Calculated properties

crystal, symmetry, system, functional, "theoretical direct gap Eg,dir [eV]", observed
Ga₂AlNP₂, Cm, "(010) slab, 5.5 Å film", PBE0@PBE, 2.445, -
HPbOBr, Pnma, "(100) surface, 3.6 Å film", DFT (LDA), 2.711, -
Al₂PAs, Pmn2₁, "(100) slab, 5.9 Å film", HSEsol, 0.986, -
ZrSiC₂, R3m, "(11-20) slab, 6.6 Å film", PBE+rVV10L, 0.890, -
YInSSe2, R3m, -, HSE06@PBE, 2.505, -
HfSSe, P3m1, "sheet, 4 layers", HSE06@PBE, 2.499, -
HfZrS₃Se, Cm, "2D sheet, 1 layer", DFT (LDA), 0.722, -
BaGeF₆, R-3m, "(11-20) slab, 3.7 Å film", HSE06@PBE, 8.211, -
Ge2SSe, Pmc21, "sheet, 4 layers", LAK, 1.414, "bulk Ge2SSe (alloy, Pnma): smallest direct gap 1.38 eV (polarised absorption and photoreflectance)"
scheelite-type NaO4I, I41/a, "(001) surface, 8.5 Å film", HSEsol, 4.153, -
wurtzite InSb, P6₃mc, "(10-10) slab, 4.1 Å film", DFT-PBE, 1.303, "bulk InSb (cubic, F-43m): band gap 0.18 eV (300 K)"
Y2O3, Pccn, -, PBE0@PBE, 5.511, Y2O3 (Ia-3): band gap 5.6 eV (approximate)
Hg3SeTe2, P3m1, "(11-20) surface, 4.5 Å film", DFT (LDA), 1.636, -
Ag4WO4, I4/mmm, "(001) surface, 7.3 Å film", HSE06@PBE, 0.744, -
orthorhombic GeS, -, "2D sheet, 3 layers", GLLB-SC, 2.404, "bulk GeS (Pnma): smallest direct gap 1.59 eV (single crystal, 295 K, photoreflectance)"
SnGeO₄, -, "slab cut parallel to the (001) plane, about 8 Å thick ({101} on the underlying tetragonal axes)", DFT-HSE06, 2.538, -
tin platinum selenide (SnPtSe₄), C2/m, "2D sheet, 2 layers", DFT-PBE, 0.763, -
AlSb, F-43m, "(110) surface, 8.8 Å film", HSE06@PBE, 1.871, bulk AlSb (F-43m): smallest direct gap 2.3 eV (300 K)
SiO₂, C222₁, "(110) slab, 12.9 Å film", DFT (LDA), 2.322, "bulk SiO2 (P42/mnm): optical gap 8.75 eV (single crystal, 290 K, optical absorption threshold)"
B₂NP, R3m, "(11-20) slab, 8.7 Å film", DFT-HSE06, 2.018, -
cadmium hafnium oxide (CdHfO₃), R3c, "(11-20) slab, 8.3 Å film", DFT-PBE, 2.271, -
wurtzite SiC, -, "(11-20) slab, 6.2 Å film, hydrogen-capped", DFT-PBE, 3.410, "bulk SiC (3C, F-43m): smallest direct gap 5.8 eV (X5v-X1c critical point transition, assigned with band calculation, reflectivity)"
ZnSiP₂, P3m1, "(11-20) slab, 9.5 Å film", DFT-PBE, 0.532, "bulk ZnSiP2 (chalcopyrite, I-42d): smallest direct gap 2.96 eV (298 K, at Gamma)"
BaSiN₂, Cmce, "(001) slab, 11.5 Å film", HSE06@PBE, 3.046, "bulk BaSiN2 (Cmce): band gap 4.1 eV (powder, diffuse reflectance)"
Ge₂Si₃C₃Sn₂, R3m, "(11-20) slab, 7.3 Å film", DFT-PBE, 0.199, -
GeSiO₄, C222₁, "(110) slab, 5.1 Å film", DFT (LDA), 4.184, -
In₂PSb, -, "slab cut parallel to the (11-20) plane, about 9 Å thick ({110} on the underlying cubic axes), with As for the outermost Sb", revPBE+D3(BJ), 0.942, -
Ga₃PAs₂, P6₃mc, "(10-10) slab, 3.4 Å film", HSE06@PBE, 2.631, -
4H diamond (C), -, "(0001) slab, 4.1 Å film, hydrogen-capped", HSEsol, 3.877, bulk C (Fd-3m): smallest direct gap 7.3 eV (ultraviolet reflectance with Kramers-Kronig analysis)
corundum-type Ga₂O₃, -, "(0001) slab, 6.7 Å film", HSE06@PBE, 4.939, "bulk Ga2O3 (α (corundum), R-3c): smallest direct gap 5.3 eV"
InGaAlN3, Cm, "(010) surface, 6.5 Å film", HSE06@PBE, 2.525, -
wurtzite AlP, P6₃mc, "(10-10) slab, 10.0 Å film", HSE06@PBE, 2.768, bulk AlP (F-43m): smallest direct gap 3.62 eV (experimental value from Madelung's handbook)